{"formula": "In₄NAs₃", "sg": "P3m1", "case": "+3% [0001] uniaxial strain, lateral dimensions fixed", "xc": "SevenNet-l3i5 (machine-learned potential)", "energy relative to the unstrained cell [meV/atom]": 7.719, "uniaxial stress, positive in tension [GPa]": 3.128}
{"formula": "MnAu2Ag6", "sg": "P-1", "case": "+2% uniaxial strain along [100]", "xc": "hybrid DFT (HSE06)", "density of states within about 0.2 eV of the Fermi level [states/eV per atom]": 0.251, "spin polarisation near the Fermi level [%]": -7.40, "largest spin moment on one atom [μB]": 4.561}
{"formula": "FePSe", "sg": "P2₁/c", "case": "+1.5% [001] uniaxial strain, lateral dimensions fixed", "xc": "hybrid DFT (HSE06)", "mean electron mass [electron masses]": 2.44}
{"formula": "Sc₂Y₂GaP₅", "sg": "R3̄m", "xc": "PET-OMAD-S (machine-learned potential)", "volume [Å³ per atom]": 19.4}
{"formula": "SrRh₂SiGe", "sg": "P4/nmm", "xc": "DFT (PBEsol)", "energy of formation [eV per atom]": -0.81}
{"formula": "V₅In₄", "sg": "I4/mmm", "xc": "PET-OMat-S (machine-learned potential)", "lowest optical phonon at the zone centre (negative if imaginary) [cm⁻¹]": 76.94}
{"formula": "BaNb₅O₈", "sg": "P4/m", "xc": "hybrid DFT (HSE06)", "calculated band gap [eV]": 0.00}
{"formula": "Sc₆RuSe₂", "sg": "P6̄2m", "xc": "SCAN", "density of states within about 0.2 eV of the Fermi level [states/eV per atom]": 0.912}
{"formula": "CoIn₂", "sg": "Fm3̄m", "xc": "SCAN", "remark": "doubtful: it includes the strain energy of another functional's geometry", "energy of formation [eV per atom]": 0.13}
{"formula": "ordered RbO₄I₀.₅Br₀.₅", "sg": "I4̄m2", "case": "pressure: 5 GPa", "xc": "HSEsol", "calculated band gap [eV]": 4.61}
{"formula": "AuBi3O6", "sg": "P2/m", "xc": "WC", "elastic Debye temperature [K]": 243.4}
{"formula": "TiNb₂Si₂", "sg": "P4/mbm", "case": "-1.5% isotropic strain within the (001) plane", "xc": "DFT (r2SCAN)", "lattice constant a [Å]": 6.566, "lattice constant c [Å]": 3.529, "density [g/cm³]": 6.326, "mean distance to the nearest neighbour [Å]": 2.489, "shortest distance from Nb to its first shell of neighbours [Å]": 2.562, "longest distance from Nb to its first shell of neighbours [Å]": 2.661}
{"formula": "ordered Mo₀.₅W₀.₅Si₂", "sg": "P4/nmm", "case": "-1% isotropic strain within the (001) plane", "xc": "SevenNet-l3i5 (machine-learned potential)", "volume [Å³ per atom]": 13.4}
{"formula": "VCr₄Mo₂", "sg": "R3̄m", "xc": "SG4", "density of states within about 0.2 eV of the Fermi level [states/eV per atom]": 0.589}
{"formula": "NiNb₂S₄Se₂", "sg": "C2/m", "xc": "rVV10", "volume [Å³ per atom]": 20.4}
{"formula": "SrSc₂HfO₆", "sg": "R3̄", "xc": "hybrid DFT (HSE06)", "density [g/cm³]": 5.364, "mean distance to the nearest neighbour [Å]": 2.092, "lattice constant a [Å]": 5.674, "lattice constant c [Å]": 15.06, "mean distance from the Sc site to its 6 nearest neighbours [Å]": 2.161}
{"formula": "TiMoCo3Al3", "sg": "P-4m2", "xc": "DFT (r2SCAN)", "energy of formation [eV per atom]": -0.21}
{"formula": "BaLa₂MnS₅", "sg": "I4/mcm", "case": "collinear AFM, moments changing sign from one (101) plane to the next", "xc": "hybrid DFT (HSE06)", "calculated band gap [eV]": 2.27}
{"formula": "Sr3MgFe2O9", "sg": "P3m1", "xc": "AM05", "largest spin moment on one atom [μB]": 2.199}
{"formula": "Ba2ZnWO6", "sg": "Fm-3m", "xc": "PBEsol+U", "volume [Å³ per atom]": 13.3, "experimental value": "volume 13.37 Å³/atom (diffraction)"}
{"formula": "Zn₃PbTe₄", "sg": "Pm3̄m", "xc": "DFT (r2SCAN)", "volume [Å³ per atom]": 26.6}
{"formula": "In2AgAu3Sn3", "sg": "P3m1", "case": "+6.75% shear strain between [11-20] and [0001]", "xc": "hybrid DFT (HSE06)", "remark": "doubtful", "density of states within about 0.2 eV of the Fermi level [states/eV per atom]": 0.278}
{"formula": "CsH₃Cu₂S₂O₁₀", "sg": "C2/m", "xc": "AM05", "energy of formation [eV per atom]": -1.17}
{"formula": "Na₂Fe₂OSe₂", "sg": "I4/mmm", "case": "parallel (FM) spin order", "xc": "DFT (PBEsol)", "density of states within about 0.4 eV of the Fermi level [states/eV per atom]": 0.603, "spin polarisation near the Fermi level [%]": -38.98, "largest spin moment on one atom [μB]": 3.250, "experimental value": "Na2Fe2OSe2 (I4/mmm): ordered moment 3 μB (powder, for Fe, 57Fe Mössbauer hyperfine field extrapolated to 0 K)"}
{"formula": "ordered In₀.₆Al₀.₄P₀.₂Sb₀.₈", "sg": "C2", "case": "+3% isotropic strain within the (001) plane", "xc": "SCAN", "calculated band gap [eV]": 0.25}
{"formula": "RbKHfCl₆", "sg": "I4̄", "xc": "DFT (PBEsol)", "shear modulus (Hill average) [GPa]": 4.37, "Young's modulus (Hill average) [GPa]": 11.56, "elastic constant C11 [GPa]": 19.64, "elastic constant C12 [GPa]": 5.40, "elastic constant C13 [GPa]": 7.84}
{"formula": "In₄GaScN₆", "sg": "P3", "xc": "GFN1-xTB (tight binding)", "bulk modulus [GPa]": 77}
{"formula": "ZrTiMn2Co2", "sg": "C2221", "xc": "DFT (PBEsol)", "density of states within about 0.4 eV of the Fermi level [states/eV per atom]": 1.239, "spin polarisation near the Fermi level [%]": -11.29, "largest spin moment on one atom [μB]": 1.196, "energy relative to the P-4m2 order [meV/atom]": -3.205}
{"formula": "BaLa₂SnO₆", "sg": "R3̄", "xc": "DFT (r2SCAN)", "volume [Å³ per atom]": 16.9}
{"formula": "ordered Mg₀.₅Cd₀.₂₅Zn₀.₂₅Te", "sg": "Cm", "case": "ε_[001] = -0.5%, uniaxial", "xc": "DFT (r2SCAN)", "mean electron mass [electron masses]": 0.17}
{"formula": "MnPtCoAl", "sg": "F4̄3m", "xc": "DFT (PBEsol)", "elastic constant C12 [GPa]": 173.1, "elastic constant C44 [GPa]": 125.4, "largest spin moment on one atom [μB]": 3.386, "Poisson's ratio (Hill average)": 0.319, "longitudinal speed of sound in a polycrystal [km/s]": 5.402, "transverse speed of sound in a polycrystal [km/s]": 2.784}
{"formula": "TiW₄", "sg": "I4/m", "xc": "WC", "calculated band gap [eV]": 0.00}